Computed values

At the DFT (LDA) level, a (010)-oriented Pb₃SnSe₂Te₂ surface in #8 (thickness t = 11.0 Å) shows a computed smallest direct gap of 0.594 eV.
Measurements on bulk ZnSnO3 (R-3) find an optical gap of 3.7 eV (at an unstated temperature, by optical absorption). According to HSE06@PBE, a (0001)-oriented ilmenite zinc tin trioxide surface (thickness t = 9.4 Å) has a computed smallest direct gap of 3.860 eV.
In experiments on CdI2 (P63mc), the smallest direct gap is 3.8 eV (at an unstated temperature, by optical reflectivity, on a single crystal). According to HSEsol, 12H-cadmium diiodide in #164 has a computed smallest direct gap of 3.340 eV.
According to rVV10, a sheet of Hf3S4Te2 in C2/m (1 layer) (remark: doubtful: the gap is so narrow that the bands may be crossed or inverted) has a computed smallest direct gap of 0.099 eV.
According to DFT-HSE06, the (100) surface of MgGaNO in Pca21 (8.4 Å film) has a computed smallest direct gap of 2.950 eV.
According to DFT-HSE06, the (110) surface of SnGe2 in Imma (4.0 Å film, hydrogen-capped) has a computed smallest direct gap of 3.676 eV.
In the lab, bulk LiYF4 (I41/a) shows an optical gap of 10.7 eV (single crystal, reflection spectra). At the HISS level, a (001)-oriented scheelite lithium yttrium tetrafluoride surface (thickness t = 8.0 Å) shows a computed smallest direct gap of 10.07 eV.
According to DFT (LDA), the (11-20) surface of Cd3ZnSTe3 in R3m (11.0 Å film) has a computed smallest direct gap of 1.284 eV.
According to DFT-HSE06, CsKSiH₆ in #216 has a computed smallest direct gap of 3.589 eV and a hole mass (harmonic mean over directions) of 1.588 m_e.
At the vdW-DF3-opt2 level, a (100)-oriented Ge₂Si surface in #10 (H-passivated thin film, t = 10.3 Å) shows a computed smallest direct gap of 1.251 eV.
In the lab, Ga2S3 (Cc) shows a band gap of 3.2 eV. At the DFT-HSE06 level, Ga2S3 in Cm shows a computed smallest direct gap of 2.599 eV.
According to HSEsol+SOC, the (11-20) surface of BaSiF6 in R-3m (7.2 Å film) has a computed smallest direct gap of 9.227 eV.
According to DFT (LDA), Cs₂MgCl₄ in #139 has a computed smallest direct gap of 4.648 eV.
According to sX-LDA, LiBaBi in #194 has a computed smallest direct gap of 0.783 eV.
According to r²SCAN+D3(BJ), a sheet of Mg₂Al₂Se₅ in #164 (thickness of 2 layers) has a computed smallest direct gap of 1.949 eV.
At the r²SCAN+D3(BJ)-ATM level, a (100)-oriented Cd₂SnGeAs₄ surface in #121 (thickness t = 11.8 Å) shows a computed smallest direct gap of 0.518 eV.